Calculated properties

HSE06 gives ordered Hf2In0.5Ga0.5 (C2/m) a volume of 21.0 Å³/atom.
PBEsol predicts that Ba2OSnSr (P4/mmm) has a volume of 29.8 Å³/atom.
PET-OMAD-S (machine-learned potential) gives BIn3N2P2 (P-4m2) ((001) in-plane biaxial strain of +1.5%) a volume of 16.8 Å³/atom.
HSE06 predicts that AuKSe (Cmcm) has a volume of 31.6 Å³/atom. Experiment gives it a volume of 29.27 Å³/atom (diffraction).
PET-OMAD-S (machine-learned potential) predicts that CaLu3 (P-6m2) has a volume of 29.3 Å³/atom.
PBEsol gives BaSiZn2 (R-3m) a volume of 22.7 Å³/atom.
AM05 predicts that Al2Nb (Cmmm) has a volume of 15.9 Å³/atom.
PET-OMAD-S (machine-learned potential) gives HfNZr2 (P6_3/mmc) a volume of 17.4 Å³/atom.